We ran rigid-ion Morse (force field) on rock-salt ZnO [Fm-3m] (+2% biaxial strain in the (111) plane) and found that its mean atomic volume is 9 A^3/atom. When unstrained ZnO (P63mc) is measured, the volume is 11.80 Å³/atom (diffraction).

We ran PET-OMAD-S (machine-learned potential) on the tungsten rhenium telluride WReTe₄ [P6̄m2] (remark: doubtful: it includes the strain energy of another functional's geometry) and found that its formation energy from the elements is 0.1 eV atom⁻¹.